{"compound": "orthorhombic Ni3Ca3Si2", "space_group": "Pnma, #62", "method": "DFT-PBEsol", "ωp [eV]": 2.4, "⟨v_F²⟩^(1/2) [×10⁶ m/s]": 0.26, "ħω_ln [meV]": 19, "root-mean-square phonon energy ħω_2 weighted by electron–phonon coupling [meV]": 22, "EPC constant λ × second moment of the phonon energy ⟨ω²⟩ [meV²]": 130, "phonon energy at which the cumulative electron-phonon coupling λ(ω) reaches half its total [meV]": 19}
{"compound": "hexagonal Sn3Ba", "space_group": "P63/mmc, #194", "method": "PBEsol + spin-orbit coupling", "ωp [eV]": 4.8, "⟨v_F²⟩^(1/2) [×10⁶ m/s]": 0.83, "ħω_ln [meV]": 8.0, "root-mean-square phonon energy ħω_2 weighted by electron–phonon coupling [meV]": 9.5, "EPC constant λ × second moment of the phonon energy ⟨ω²⟩ [meV²]": 52, "phonon energy at which the cumulative electron-phonon coupling λ(ω) reaches half its total [meV]": 8.6}
{"compound": "tetragonal In4Au3La", "space_group": "P4/mmm, #123", "method": "DFT-r2SCAN", "ωp [eV]": 5.4, "⟨v_F²⟩^(1/2) [×10⁶ m/s]": 0.79, "spin-summed density of states at the Fermi energy [per eV per atom]": 0.43, "λ": 0.57, "λtr": 0.54, "median phonon energy weighted by α_tr²F(ω)/ω [meV]": 7.2}
{"compound": "hexagonal Ga2Sr", "space_group": "P6/mmm, #191", "method": "DFT-r2SCAN", "ωp [eV]": 3.9, "⟨v_F²⟩^(1/2) [×10⁶ m/s]": 0.62, "spin-summed density of states at the Fermi energy [per eV per atom]": 0.39, "λ": 0.35, "λtr": 0.37, "median phonon energy weighted by α_tr²F(ω)/ω [meV]": 12}
{"compound": "hexagonal InPdSm", "space_group": "P-62m, #189", "method": "DFT-r2SCAN", "ωp [eV]": 3.5, "⟨v_F²⟩^(1/2) [×10⁶ m/s]": 0.29, "spin-summed density of states at the Fermi energy [per eV per atom]": 1.29, "λ": 1.10, "λtr": 0.94, "median phonon energy weighted by α_tr²F(ω)/ω [meV]": 11}
{"compound": "TaRh3Al2", "space_group": "P4/mmm", "method": "PBEsol + spin-orbit coupling", "ωp [eV]": 5.3, "⟨v_F²⟩^(1/2) [×10⁶ m/s]": 0.69, "spin-summed density of states at the Fermi energy [per eV per atom]": 0.31, "λ": 0.27, "λtr": 0.28, "median phonon energy weighted by α_tr²F(ω)/ω [meV]": 12}
{"compound": "hexagonal Pt2YSrAs2", "space_group": "P63/mmc, #194", "method": "DFT-r2SCAN", "ωp (E ∥ a) [eV]": 4.7, "c-axis plasma frequency [eV]": 1.4}
{"compound": "LaPtGe2", "space_group": "Cmcm", "method": "PBEsol + spin-orbit coupling", "ωp [eV]": 4.0, "⟨v_F²⟩^(1/2) [×10⁶ m/s]": 0.59, "spin-summed density of states at the Fermi energy [per eV per atom]": 0.36, "λ": 0.51, "λtr": 0.49, "median phonon energy weighted by α_tr²F(ω)/ω [meV]": 9.6}
{"compound": "AlB2-type MgB2", "method": "DFT-r2SCAN", "ωp [eV]": 7.1, "⟨v_F²⟩^(1/2) [×10⁶ m/s]": 0.92, "ħω_ln [meV]": 61, "root-mean-square phonon energy ħω_2 weighted by electron–phonon coupling [meV]": 66, "EPC constant λ × second moment of the phonon energy ⟨ω²⟩ [meV²]": 2900, "phonon energy at which the cumulative electron-phonon coupling λ(ω) reaches half its total [meV]": 66, "observed": "plasma energy 6.3 eV (in the basal plane, 295 K, ellipsometry and reflectivity)"}
{"compound": "orthorhombic AgMg2Sr", "space_group": "Cmcm, #63", "method": "DFT-r2SCAN", "ωp [eV]": 4.5, "⟨v_F²⟩^(1/2) [×10⁶ m/s]": 0.62, "ħω_ln [meV]": 13, "root-mean-square phonon energy ħω_2 weighted by electron–phonon coupling [meV]": 17, "EPC constant λ × second moment of the phonon energy ⟨ω²⟩ [meV²]": 85, "phonon energy at which the cumulative electron-phonon coupling λ(ω) reaches half its total [meV]": 14}
{"compound": "hexagonal Sc5Si3", "space_group": "P63/mcm, #193", "method": "DFT-r2SCAN", "ωp (E ∥ a) [eV]": 1.9, "c-axis plasma frequency [eV]": 1.8}
{"compound": "rhombohedral Pd3Se2", "space_group": "R32, #155", "method": "DFT-r2SCAN", "ωp [eV]": 3.4, "⟨v_F²⟩^(1/2) [×10⁶ m/s]": 0.48, "spin-summed density of states at the Fermi energy [per eV per atom]": 0.37, "λ": 0.25, "λtr": 0.26, "median phonon energy weighted by α_tr²F(ω)/ω [meV]": 15}